First-principles data

Within HISS, Bi replacing Se (BiSe) in a sheet of ordered SnS₁.₅Se₀.₅ (1 in 6) (remark: doubtful) is found to have an ionization energy of 6.7 eV.
Within DFT (PBEsol), RhAsP (P21/c) is found to have a computed band gap of 0.5 eV.
ThCsS₂F (P2₁/m, No. 11) was studied in SOGGA, where its computed smallest direct gap equals 2.894 eV.
Within MACE-MPA-0 (machine-learned potential), Nb substituting for Ta in TaAu4 (I4/mmm) (1 in 5) is found to have a substitution energy of -0.1 eV.
Within PBEsol+DMFT, paramelaconite (Cu₄O₃) is found to have a largest lasting moment of a d shell in the paramagnet of 0.840 μB and a largest instantaneous moment of a d shell of 0.944 μB.
CdNi3O4 (Pm-3n) was studied in DFT (PBEsol), where its formation energy equals -0.9 eV/atom.
Within HISS, the (001) surface plane of BaTeS₃ (Pnma, No. 62) (5.5 Å film) is found to have a computed smallest direct gap of 3.529 eV.
In the lab, GeSe (Pnma) shows a volume of 22.57 Å³/atom (diffraction). Within PET-OMat-S (machine-learned potential), GeSe (Imm2) is found to have a volume of 27 Å³/atom.
Fe₂CeP₂ (I4/mmm, No. 139) was studied in DFT (r2SCAN), where its density of states within about 0.4 eV of the Fermi level equals 1.020 states/eV per atom.
NiCo₈Fe₂Mn (Cmm2, No. 35) was studied in MEAM (force field), where its lowest optical phonon at the zone centre (negative if imaginary) equals 137.1 cm⁻¹.
A neutral Ti vacancy (VTi) (site 2 of 2) in Mo₂Ti₂SSe₇ (P3m1, No. 156) (36-atom cell) was studied in HSE06+D3(BJ) (remark: doubtful: the cells may differ in a second way, such as a distortion that only some of them made, so their differences needn't come from the stated change), where its density of states within about 0.4 eV of the Fermi level equals 0.185 states/eV per atom.
In₂AuBaGe (I4mm, No. 107) was studied in PET-OMAD-S (machine-learned potential), where its formation energy equals -0.5 eV/atom.
The (010) surface plane of ScLa₃O₆ (Amm2, No. 38) (18.7 Å film) was studied in DFT (LDA) (remark: doubtful: it includes the strain energy of another functional's geometry), where its surface energy equals 1.7 J/m2.
A neutral K vacancy (VK) in K₂P₂O₅F₂ (C2/c, No. 15) (44-atom cell) was studied in PBEsol+U, where its net spin moment of the cell equals 1 μB and its largest spin moment on one atom equals 0.121 μB.
Zn₆Hg₄SeSTe₈ (Cm, No. 8) was studied in hybrid DFT (HSE06), where its computed band gap equals 0.4 eV.
PtSrO₃ (Cmcm, No. 63) was studied in DFT (r2SCAN), where its mean electron effective mass equals 1.31 m_e.